First-principles data

ScNbO4 [P-4m2] was studied in r²SCAN (remark: without LO-TO splitting), where its highest zone-center phonon frequency equals 666 cm⁻¹.
Within GFN1-xTB (tight binding), CuAu-ordered Ga2PAs [P-4m2] (remark: without LO-TO splitting) is found to have a highest zone-center phonon frequency of 296 cm⁻¹.
In the lab, GdPtBi (F-43m) shows a highest zone-centre phonon of 140 cm⁻¹ (single crystal, infrared reflectivity). Within SevenNet-0 (machine-learned potential), GdPtBi [P4_2/mmc] (remark: without LO-TO splitting) is found to have a highest zone-center phonon frequency of 135 cm⁻¹.
Within MEAM (force field), TiN (-3% isotropic strain within the (001) plane) (remark: without LO-TO splitting) is found to have a highest zone-center phonon frequency of 637 cm⁻¹.
Within GGA-PBEsol, MgPb3 [Pm-3m] (remark: without LO-TO splitting) is found to have a highest zone-center phonon frequency of 121 cm⁻¹.
BaGa2ZrO6 [P4/mmm] was studied in PET-OMat-S (machine-learned potential) (remark: without LO-TO splitting), where its highest zone-center phonon frequency equals 758 cm⁻¹.
TaNbCN [Pmm2] ((010) in-plane biaxial strain of +2.4%, no out-of-plane cell relaxation) was studied in GGA-PBEsol (remark: without LO-TO splitting), where its highest zone-center phonon frequency equals 592 cm⁻¹.
SnHfGe2 [R3m] was studied in GGA-PBE (remark: without LO-TO splitting), where its highest zone-center phonon frequency equals 210 cm⁻¹.